Crystal  Space group  System  lab value  Theory  Remark  Result
w-BN  P63mc  -  a = 2.55, c = 4.213 Å (w-BN, 298 K, X-ray structural analysis), density = 3.48 g/cm³ (wurtzite, 300 K)  rev-vdW-DF2  -  lattice parameter a 2.551 Å; unit-cell edge length c 4.221 Å; D_calc 3.464 g/cm³; mean nearest-neighbour distance 1.565 Å; minimum nearest-neighbour distance for B 1.565 Å
double perovskite WZnBa2O6  -  -  highest zone-centre phonon = 822 cm⁻¹ (powder, Raman)  PBEsol  without LO-TO splitting  maximum zone-center phonon frequency (no LO-TO splitting) 810 cm-1
rock-salt ZrC  Fm-3m  [110]–[001] shear strain: +3.38%  -  r2SCAN  -  average DOS within approximately ±0.2 eV of the Fermi level 0.134 states/eV per atom; unscreened plasma energy averaged over polarisation directions 3.310 eV; direction-averaged ρλ 31.11 10⁻¹⁶ Ω m²; energy relative to the unstrained structure 7.828 meV atom⁻¹; shear stress τ 5.645 GPa
TiSe2  I41/amd  -  TiSe2 (1T, normal state (1x1x1), P-3m1): band gap = 0.08 eV (300 K, ARPES)  r2SCAN  -  theoretical bandgap energy 0.00 eV
CaGaSiH  P3m1  +3% biaxial strain in the (0001) plane, other dimensions held  -  HSE06  -  theoretical bandgap energy 0.57 eV
rock-salt SrO  Fm-3m  +1.5% biaxial strain in the (001) plane  -  rigid-ion Morse (force field)  -  energy relative to the unstrained structure 4.244 meV atom⁻¹; average in-plane stress (tensile positive) 2.550 GPa
Ba2N  R-3m  -  -  MACE-MPA-0 (machine-learned potential)  -  formation energy -0.43 eV atom⁻¹
half-Heusler PtLuSb  -  -  -  PET-OMAD-S (machine-learned potential)  -  Poisson's ratio νH in the Hill approximation 0.293; longitudinal sound velocity vl (polycrystalline) 3.711 km/s; isotropic aggregate VS 2.009 km/s; elastic-constant Debye temperature TD 236.6 K
marcasite-type FeSe2  -  [001] axis strained uniaxially by -1%  -  LDA  -  energy relative to the unstrained structure 1.225 meV atom⁻¹; σ_uniaxial (tensile > 0) -2.379 GPa
IrCu  P-3m1  -  -  PBE  -  min. optical phonon freq. at Γ (imag. as negative) 73.28 cm-1
purple plague (Al2Au)  Fm-3m  under biaxial strain of +2% in the (001) plane, other dimensions fixed  unstrained Al2Au (face-centred cubic, Fm-3m): resistivity = 7.9 μΩ cm  PBEsol  -  electron-phonon resistivity at 300 K 6.3 uOhm cm
perovskite-type Rh3LaB  -  -  a = 4.251 Å (powder)  PBEsol  -  lattice parameter a 4.224 Å; D_calc 10.10 g/cm³; mean nearest-neighbour distance 2.287 Å
alpha-Tl  -  P = 1 GPa  Tl (P63/mmc) at ambient pressure: band gap = 0 eV (a metal, no gap)  r2SCAN  -  theoretical bandgap energy 0.00 eV
δ-SnAu  P63/mmc  biaxially strained by -0.8% in the (11-20) plane  unstrained SnAu (P63/mmc): volume = 22.35 Å³/atom (diffraction)  PBEsol  -  mean atomic volume 22.4 A^3/atom
zinc-blende InSb  F-43m  -  a = 6.479 Å (298 K), density = 5780 kg/m³ (zincblende, 298 K)  PBEsol  -  lattice parameter a 6.522 Å; D_calc 5.665 g/cm³; mean nearest-neighbour distance 2.824 Å; shortest Sb nearest-neighbour distance 2.824 Å; maximum distance from Sb to its first-shell neighbors 2.824 Å
fluorite-type Sn2Pt  Fm-3m  -  a = 6.426 Å (fluorite or antifluorite type)  PBEsol  -  lattice parameter a 6.458 Å; D_calc 10.67 g/cm³; mean nearest-neighbour distance 2.796 Å